Simulation summary

compound, space group, system, method, result, measured
KLaMoO4, P4/nmm, -, MACE-MPA-0 (machine-learned potential), lowest optical phonon at the zone centre (negative if imaginary) 52.53 cm⁻¹, -
Cu2GaAlTe4, I-4, -, DFT (PBEsol), volume 26.9 Å³ per atom, -
ScGe2SbSe5, P3m1, -, rVV10, calculated band gap 0.61 eV, -
KNbSe3, R3m, -, DFT (LDA), calculated band gap 0.00 eV, -
In2S3 (diindium trisulfide), R-3m, +2% [1-100] uniaxial strain, PET-OMat-S+D3(BJ) (machine-learned potential), volume 22.3 Å³ per atom, unstrained In2S3 (R-3c): volume 21.83 Å³/atom (diffraction)
AlB2-type NbB2, P6/mmm, +2.4% biaxial strain in the (0001) plane, optB88-vdW, volume 9.7 Å³ per atom, -
Na2TaAsO6, R-3, -, DFT (r2SCAN), volume 10.5 Å³ per atom, -
InGaAlSb3, P3m1, -, DFT (PBEsol), volume 30.6 Å³ per atom, -
InGa3Se3S, P3m1, +3% uniaxial strain along [1-100], PBE+D3(BJ), mean transverse strain -0.749 %, -
In2Ga2AlAs5, C2, -, DFT (PBEsol), formation energy -0.27 eV per atom, -
Si5C3Ge2, Cm, -, DFT (PBEsol), shortest distance from C to its first shell of neighbours 1.878 Å; longest distance from C to its first shell of neighbours 1.922 Å, -
Ag3Fe, Fm-3m, -, MACE-MPA-0 (machine-learned potential), lowest optical phonon at the zone centre (negative if imaginary) 110.4 cm⁻¹, -
Se5S, P1, -1% [001] uniaxial strain, DFT (LDA), calculated band gap 0.94 eV, -
TiNbSe4, Cmmm, -, DFT (r2SCAN), density of states at the Fermi level 0.517 states/eV per atom, -
Hf3TiO8, I-42m, -, DFT (PBE), formation energy -3.40 eV per atom, -
InBPSb, R3m, -, PET-OMat-S+D3(BJ) (machine-learned potential), formation energy 0.12 eV per atom, -
Nb4S7Se, Cm, -, PBE+D3(BJ), volume 19.1 Å³ per atom, -
Sr2CaF6, Immm, external pressure of 10 GPa, DFT (PBEsol), lowest optical phonon at the zone centre (negative if imaginary) 119.8 cm⁻¹; mean electronic relative permittivity 2.382, -
HfZrNbN3, P3m1, +1.2% (10-10) biaxial strain, DFT (PBE), lattice constant c 15.80 Å; density 9.562 g/cm³; mean distance to the nearest neighbour 2.246 Å; shortest distance from N to its first shell of neighbours 2.213 Å; longest distance from N to its first shell of neighbours 2.336 Å; strain normal to the (10-10) plane -1.031 %, -
HfTiSi4, F222, -1% [001] uniaxial strain, DFT (PBE), volume 15.2 Å³ per atom, -
SrPd2Ge2, I4/mmm, -, DFT (PBEsol), density 7.592 g/cm³; mean distance to the nearest neighbour 2.678 Å; lattice constant a 4.371 Å; lattice constant c 10.20 Å; mean distance from the Pd site to its 4 nearest neighbours 2.508 Å, "a = 4.422, c = 10.131 Å (ThCr2Si2 type, polycrystal, powder X-ray diffraction)"
Na4V7NiO16, Pm, -, PBE+U, largest spin moment on one atom 1.880 μB, -
K2TlIn, F-43m, -0.8% uniaxial strain along [110], DFT (PBE), "density of states within about 0.2 eV of the Fermi level 0.256 states/eV per atom; mean Fermi velocity 5.442 10⁵ m/s; energy relative to the unstrained cell 0.121 meV/atom; uniaxial stress, positive in tension -0.091 GPa", -
HfTiN2, C2/m, -, DFT (r2SCAN), formation energy -1.98 eV per atom, -